Computed values

## ordered Cd₀.₅Zn₀.₅O in R3m
PBE results
average volume per atom: 14.6 Å^3/atom

## Al2 Cu1 O6 Si1 in P6̄m2, at 3 GPa
revPBE results
average volume per atom: 10.4 Å^3/atom

## Co1 Te1 in P6₃/mmc, +1.5% biaxial strain in the (0001) plane, other dimensions held
MACE-MPA-0 (machine-learned potential) results
remark: without LO-TO splitting
highest phonon wavenumber at q = 0 (without LO–TO splitting): 214 cm⁻¹

## As1 In6 P5 in P3m1
PBEsol results
average volume per atom: 25.8 Å^3/atom

## Al1 Ga2 P3 in P3m1
PBEsol results
lowest optical phonon frequency at Γ (imaginary shown as negative): 70.53 cm⁻¹

## Al1 In2 Sb3 in I4̄m2
PBE results
bulk elastic modulus: 39 GPa

## PbFCl-type ZrOS, +2% biaxial strain in the (001) plane
LDA results
remark: doubtful
ε(0): 22.2

## ordered Sn₀.₅Ge₀.₅ in R3m, +1.6% biaxial strain in the (0001) plane
PBE+D3 results
average DOS within approximately ±0.2 eV of the Fermi level: 0.117 states/eV per atom
strain energy per atom: 4.226 meV/atom
average of the two in-plane principal stresses (tension taken as positive): 1.394 GPa

## ScSbO4 in Cmmm, +3.6% shear strain between [001] and [010]
mBJ results
remark: doubtful: the differences between the cells may be largely numerical noise or rounding
hole eff. mass (directional harmonic avg.): 2.247 m_e

## Ag3 Zn1 in Pm3̄m, on the lattice of Hg3Zn
TPSS results
average DOS within approximately ±0.2 eV of the Fermi level: 0.353 states/eV per atom

## Li3VO4 in Pnma
PET-OMAD-S+D3(BJ) (machine-learned potential) results
average volume per atom: 10.3 Å^3/atom
observed: Li3VO4 (Pmn21): volume = 10.65 Å³/atom (diffraction)

## Heusler TiZr₂Al
PBE results
remark: not the ground state
volumetric mass density: 5.346 g cm⁻³
average nearest-neighbor distance: 2.961 Å
unit-cell parameter a: 6.838 Å
mean Ti-site bond distance (CN = 8): 2.961 Å
observed: a = 6.842 Å

## L10 PtZn, at 9 GPa
CHGNet 0.3.0 (machine-learned potential) results
remark: doubtful: it relaxed to a cell whose proportions differ from the given one's by over 8%
lowest optical phonon frequency at Γ (imaginary shown as negative): 135.6 cm⁻¹

## Hf3Zr3N4 in Cm, -1% uniaxial strain along [001]
PBEsol results
unit-cell parameter a: 15.70 Å
b: 3.220 Å
c-axis length: 5.506 Å
volumetric mass density: 10.41 g cm⁻³
average nearest-neighbor distance: 2.244 Å
shortest Zr nearest-neighbour distance: 2.267 Å

## monoclinic AlNbO₄
HSE06@PBE results
calculated Eg: 5.56 eV

## N3 Ti1 V1 W1 in Imm2
AM05 results
average volume per atom: 9.3 Å^3/atom

## ordered Hf₀.₅Ti₀.₅NbO₄ in Cmm2
MACE-MPA-0 (machine-learned potential) results
shear modulus (VRH average): 73.77 GPa
Young's modulus (Voigt–Reuss–Hill average): 196.6 GPa

## Ca4SeTe3 in P-4m2
r²SCAN results
volumetric mass density: 3.418 g cm⁻³
average nearest-neighbor distance: 2.983 Å
unit-cell parameter a: 5.445 Å
c-axis length: 10.20 Å
mean Ca-site bond distance (CN = 4): 3.019 Å

## ordered Sn₀.₂₅Ge₀.₇₅S in C2/m
PET-OMAD-S (machine-learned potential) results
ΔEf: -0.32 eV/atom

## ordered AlTe₀.₅Se₀.₅, two-dimensional (2D) nanosheet, on the lattice of Ga2TeSe
PBE results
remark: doubtful
electron affinity: 3.64 eV

## Mo2 Nb1 W1 in Fm3̄m
MACE-MPA-0 (machine-learned potential) results
average volume per atom: 16.4 Å^3/atom

## CsRbBr2 in R-3m
HSE06@PBE results
calculated Eg: 5.30 eV

## Ga1 In1 O4 Zn1 in R3m
LDA results
average volume per atom: 11.5 Å^3/atom

## Fe7W in Im-3m, +0.75% shear strain between [110] and [001]
LDA results
average DOS within approximately ±0.2 eV of the Fermi level: 0.651 states/eV per atom
near-EF spin polarization: 3.84 %
highest spin magnetic moment among all atomic sites: 2.305 Bohr magnetons
strain energy per atom: 0.291 meV/atom
shearing stress: 1.181 GPa